Crystal, Symmetry, Functional, Result, experiment
FeTe2O5Br, "P21/c, No. 14", r2SCANh, Debye temperature 243 K, -
Pr2Te4O11, "C2/c, No. 15", B3LYP, lattice constant a 12.939 Å; lattice constant b 5.361 Å; lattice constant c 16.934 Å; cell angle β 103.78 degrees, -
MgIn2S4, Imma, revTPSS, bulk modulus 70 GPa, -
CsSc(SeO3)2, "Pnma, No. 62", DFT-PBEsol, lattice constant a 17.687 Å; lattice constant b 5.614 Å; lattice constant c 6.948 Å, "a = 17.48, b = 5.604, c = 6.992 Å (298 K, diffraction, on the paper's own axes)"